DD-RSH-CAM predicts that trigonal CdGeTeO₆ (P312, No. 149) has a calculated smallest direct gap of 5.978 eV.
When ZnS (cubic, F-43m) is measured, the band gap is 3.8 eV (single crystal). GW (G₀W₀@r2SCAN) predicts that trigonal ZnS (zinc sulfide) (P3m1, No. 156) has a calculated smallest direct gap of 3.664 eV.
hybrid DFT (HSE06) gives Na3H2At (I4/mmm) (-1% biaxial strain in the (001) plane) a calculated smallest direct gap of 4.573 eV.
hybrid DFT (HSE06) predicts that tetragonal ordered Ga₀.₅Al₀.₅N (I4̄2d, No. 122) ((100) plane strained biaxially by +2.4%, remaining dimensions unchanged) has a calculated smallest direct gap of 3.808 eV.
r2SCAN+rVV10 predicts that KAgZrF6 (P312) (at 10 GPa) has a calculated smallest direct gap of 3.438 eV.
In the lab, Mg0.5Zn0.5O (alloy, P63mc) shows a band gap of 4.5 eV (film). GW (G₀W₀@r2SCAN) gives tetragonal ordered Mg₀.₅Zn₀.₅O (P4/mmm, No. 123) ([110] axis strained uniaxially by +1%) a calculated smallest direct gap of 4.969 eV.
hybrid DFT (HSE06) predicts that orthorhombic Cs₂Pd₃Se₄ (Fmmm, No. 69) has a calculated smallest direct gap of 2.229 eV.
hybrid DFT (HSE06) predicts that orthorhombic CsAu (cesium auride) (Cmcm, No. 63) has a calculated smallest direct gap of 0.420 eV.
DFT (r2SCAN) predicts that MgZnSe2 (P-4m2) (+1.5% shear strain between [100] and [001]) has a calculated smallest direct gap of 2.398 eV.
DFT (PBEsol) gives B3As2Sb (P3m1) a calculated smallest direct gap of 1.585 eV.
mTASK predicts that cubic ZrPtSi (F4̄3m, No. 216) has a calculated smallest direct gap of 2.623 eV.
In the lab, unstrained Bi2O3 (β, tetragonal, P-421c) shows a band gap of 2.58 eV. evGW0@PBEsol predicts that α-bismuth oxide (+0.8% isotropic strain within the (001) plane) has a calculated smallest direct gap of 3.558 eV.
DFT (r2SCAN) gives tetragonal Ga₇NP₆ (I4̄m2, No. 119) a calculated smallest direct gap of 1.240 eV.
hybrid DFT (HSE06) predicts that tetragonal B₃N₂P (I4̄m2, No. 119) (+0.75% isotropic strain within the (110) plane) has a calculated smallest direct gap of 2.676 eV.
DD-PBE0+SOC gives trigonal AcHgO₆I (P312, No. 149) a calculated smallest direct gap of 4.000 eV.
When SiC (cubic, F-43m) at ambient pressure is measured, the smallest direct gap is 6.0 eV (300 K). hybrid DFT (HSE06) predicts that 4H-silicon carbide (P6₃mc, No. 186) (under 10 GPa) has a calculated smallest direct gap of 4.435 eV.
hybrid DFT (HSE06) gives tetragonal Pb₂AlTaO₆ (P4/mmm, No. 123) a calculated smallest direct gap of 2.553 eV.
hybrid DFT (HSE06) gives Ag2CdSnS4 (I-42m) a calculated smallest direct gap of 1.399 eV.
HISS predicts that triclinic SnC₂N₂Se₂ (P1̄, No. 2) has a calculated smallest direct gap of 3.184 eV.
hybrid DFT (HSE06) gives trigonal ZrHf₂SSe₅ (P3m1, No. 156) (under 1 GPa) a calculated smallest direct gap of 1.719 eV.
HSE06+D3 predicts that orthorhombic SiSe₂ (silicon diselenide) (Ibam, No. 72) has a calculated smallest direct gap of 3.235 eV.
QSGW predicts that Li2H6PtO6 (P-3) has a calculated smallest direct gap of 6.596 eV.
hybrid DFT (HSE06) gives tetragonal AgIn₂PSe₂ (I4̄m2, No. 119) (+1% isotropic strain within the (001) plane) a calculated smallest direct gap of 0.823 eV, an energy relative to the unstrained cell of 1.056 meV/atom and a mean in-plane stress, positive in tension of 0.613 GPa.
HISS gives cubic BaSiF₆ (barium hexafluorosilicate) (Fm3̄m, No. 225) (+3% isotropic strain within the (001) plane) a calculated smallest direct gap of 9.828 eV.
hybrid DFT (HSE06) gives YCuOS (R-3m) a calculated smallest direct gap of 2.904 eV and a hole mass (harmonic mean over directions) of 0.765 m_e.
DFT (r2SCAN) predicts that trigonal Ba₂ZnH₆ (P3̄m1, No. 164) has a calculated smallest direct gap of 2.107 eV.
r2SCANh gives orthorhombic Ba₃SiO (Imma, No. 74) (under 6 GPa) a calculated smallest direct gap of 0.395 eV.
hybrid DFT (HSE06) predicts that rhombohedral ordered In₀.₂Ga₀.₈P₀.₂As₀.₈ (R3m, No. 160) (under 2 GPa) has a calculated smallest direct gap of 1.072 eV.
PBE0 predicts that rhombohedral molybdenum disulfide has a calculated smallest direct gap of 2.813 eV.
GLLB-SC predicts that half-Heusler ZrPdSn (+2% isotropic strain within the (111) plane) has a calculated smallest direct gap of 0.919 eV.
HSEsol predicts that tetragonal SrZrN₂ (P4/nmm, No. 129) has a calculated smallest direct gap of 2.232 eV.
hybrid DFT (HSE06) gives monoclinic LaGaSe₂ (P2₁, No. 4) a calculated smallest direct gap of 1.261 eV.